Computed values

ordered Cd0.5Zn0.5S [P-4m2], +2.4% (001) biaxial strain, out-of-plane dimension fixed by PET-OMAD-S+D3(BJ) (machine-learned potential) → softest optical mode frequency at q = 0 (negative if unstable) 72.37 cm⁻¹
BaS3 [P-42_1m], -1% biaxial strain parallel to (110) by PET-OMat-S (machine-learned potential) → cell volume per atom 25.4 Å^3/atom [measured: unstrained BaS3 (P21212): volume = 24.16 Å³/atom (diffraction)]
In2Si2O7 [C2/m] by PET-OMAD-S (machine-learned potential) → G_VRH 61.22 GPa, E_Hill 162.6 GPa, VRH Poisson's ratio 0.328, polycrystalline longitudinal sound velocity 6.931 km s⁻¹, shear sound speed (polycrystalline) 3.505 km s⁻¹, Debye characteristic temperature from elastic data 510.2 K
ordered Si0.5Ge0.25Sn0.25 [P-4m2], -1.5% (001) biaxial strain, out-of-plane dimension fixed by GGA-PBE → energy relative to the unstrained structure 5.605 meV per atom, mean in-plane stress (negative in compression) -2.386 GPa
ordered AlP0.5As0.5 [P-4m2] by HSE06@PBE → computed minimum direct band gap 2.132 eV
ordered GaSb0.75P0.25 [P-43m] by GGA-PBEsol → empirical Vickers hardness estimate 5.153 GPa, polycrystalline longitudinal sound velocity 4.390 km s⁻¹, shear sound speed (polycrystalline) 2.527 km s⁻¹, Debye characteristic temperature from elastic data 281.2 K
rock-salt PbTe [Fm-3m] by GGA-PBE → VRH Poisson's ratio 0.244, polycrystalline longitudinal sound velocity 3.002 km s⁻¹, shear sound speed (polycrystalline) 1.747 km s⁻¹, Debye characteristic temperature from elastic data 176.0 K [measured: Poisson's ratio = 0.28 (rock salt, ultrasonic sound velocity), longitudinal speed of sound = 2.91 km/s (rock-salt, ultrasonic), transverse speed of sound = 1600 m/s (NaCl type), Debye temperature = 129 K (from fit of thermal expansion V(T), neutron powder diffraction)]
MoP [P-6m2], at 4 GPa by GGA-PBEsol → cell volume per atom 13.9 Å^3/atom [measured: MoP (P-6m2) at ambient pressure: volume = 14.35 Å³/atom (diffraction)]
brucite MgH2O2 by PBE+D3(BJ) → C13 14.15 GPa, C33 77.73 GPa, C44 29.17 GPa, VRH Poisson's ratio 0.199 [measured: C13 = 12 GPa (brucite, trigonal, single crystal, 300 K, Brillouin scattering), C33 = 46.3 GPa (brucite, trigonal, single crystal, 300 K, Brillouin scattering), C44 = 21.7 GPa (brucite, trigonal, single crystal, 300 K, Brillouin scattering)]
AlB2-type HfB2 [P6/mmm] by PET-OMAD-S (machine-learned potential) → cell volume per atom 9.8 Å^3/atom [measured: volume = 9.90 Å³/atom (diffraction)]
ordered KI0.25Cl0.75 [Pm-3m] by GGA-PBE → directionally averaged hole effective mass (harmonic mean) 1.403 m₀, G_VRH 7.81 GPa, E_Hill 19.76 GPa, maximum phonon frequency at Γ (simulation cell) 163.0 cm⁻¹, ΔE_mix vs. Fm-3m KCl and Fm-3m KI 41.98 meV per atom, VRH Poisson's ratio 0.264
antifluorite Na2Te, +0.8% uniaxial deformation along [110] by SCAN → computed Eg 2.62 eV
AlAs, uniaxially strained by -3% along [111], zero transverse strain by TASK → me* 0.30 m₀ [measured: unstrained AlAs (F-43m): electron mass = 0.71 m_e (density-of-states, X minimum)]
HgZnSeTe [R3m] by MS2 (remark: doubtful: it includes the strain energy of another functional's geometry) → ΔEf -0.31 eV per atom
ZnO, +2% (0001) biaxial strain, out-of-plane dimension fixed by GGA-PBEsol → me* 0.13 m₀ [measured: unstrained ZnO (wurtzite, P63mc): electron mass = 0.24 m_e]
TaHfC2 [P4/mmm] by GGA-PBEsol → DOS within ~0.2 eV of EF 0.268 states/eV per atom, avg. Fermi velocity vF 7.915 10⁵ m/s, G_VRH 222.7 GPa, E_Hill 535.9 GPa, C11 578.6 GPa, C12 200.9 GPa [measured: TaHfC2 (alloy, Fm-3m): Young's modulus = 559.3 GPa]